r²SCAN+rVV10 gives CsZnPuSe3 (space group Cmcm) a mean Bader basin volume (Cs) of 38.0 Å³, a mean Bader basin volume (Zn) of 14.5 Å³, a mean Bader basin volume (Pu) of 21.2 Å³ and a mean Bader basin volume (Se) of 36.9 Å³.

r2SCAN predicts that Tm5Ge3C (space group P63/mcm) has a states at the Fermi level of 0.66 per eV per atom.

r²SCAN+rVV10 predicts that monoclinic AuFeSb6 (space group C2/m) has an electrons per atom (filled shells, Fe 3d) of 7.1, a band centre from the Fermi level (filled shells, Fe 3d) of -1.86 eV, an electrons per atom (filled shells, Au 5d) of 9.5, a band centre from the Fermi level (filled shells, Au 5d) of -5.90 eV, an electrons per atom (filled shells, Sb 5s) of 1.7 and a band centre from the Fermi level (filled shells, Sb 5s) of -9.74 eV.

r2SCAN predicts that Au2SbTe (space group R-3m) has an electrons per atom (filled shells, Te 5s) of 1.9, a band centre from the Fermi level (filled shells, Te 5s) of -11.62 eV, an electrons per atom (filled shells, Te 5p) of 4.4 and a band centre from the Fermi level (filled shells, Te 5p) of -3.40 eV.

r2SCAN predicts that SrAu6Sn2 (space group P4/mmm) has a unscreened plasma energy of free electrons of 4.99 eV, a least unscreened plasma energy over polarisations of 4.47 eV, a lowest plasmon of 10.55 eV, a sunlight absorbed by an opaque piece of 35 %, a daylight through a 10 nm film of 19 % and a width of hyperbolic range of 0.00 eV.

r2SCAN gives orthorhombic CuIr2Sr2 (space group Immm) a states at the Fermi level per eV per atom of its element (Sr 4d) of 0.17, a states at the Fermi level per eV per atom of its element (Ir 5d) of 0.40 and a states at the Fermi level per eV per atom of its element (Cu 3d) of 0.047.

r²SCAN+rVV10 gives monoclinic La4S7Sc (space group Cm) a states at the Fermi level of 0.14 per eV per atom.

r²SCAN+U shifted to the HSE06 gap gives rhombohedral Mn2O6PbSn (space group R3) a refractive index at long wavelengths of 2.64, an electronic permittivity of 6.96, a refractive index at 589 nm of 3.30, a birefringence at long wavelengths of 0.074, a birefringence at 589 nm of 0.193 and an onset of direct absorption at 1 per μm of 1.72 eV.

r²SCAN+U gives rhombohedral F6MnSr (space group R-3) an effective density of valence states at 300 K of 9.4e+20 per cm³, a distance to the next valence band of its spin of 0.03 eV and a distance to the valence top of the other spin of 0.32 eV.

r2SCAN gives tetragonal Ga4Ni3RuY2 (space group P-4m2) a nearest neighbours (Ni–Ga) of 2.33 Å, a nearest neighbours (Ru–Ga) of 2.43 Å and a nearest neighbours (Y–Ga) of 3.12 Å.

r2SCAN gives cubic NRu2Ta4 (space group Fd-3m) a states at the Fermi level of 0.28 per eV per atom.

GW (G0W0 from r²SCAN) gives triclinic Bi4O7 (space group P-1) a theoretical band gap of 2.39 eV. Experimentally, Bi4O7 (P-1) has a band gap of 1.82 eV (powder, UV-vis diffuse reflectance).

r2SCAN predicts that tetragonal AlCuIn (space group P4/nmm) has a nearest neighbours (Cu–Al) of 2.51 Å and a nearest neighbours (Cu–In) of 2.71 Å.

r2SCAN predicts that tetragonal Cu2ScY (space group P4/mmm) has a wavelength (dip in reflectance) of 420 nm and a reflectance (dip in reflectance) of 30 %.

r2SCAN predicts that Cu3SbSe3 (space group Pnma) has an electron effective mass of 0.68 m_e.

r2SCAN gives tetragonal GaHfInSc (space group P4mm) a volume of 20.0 Å³/atom.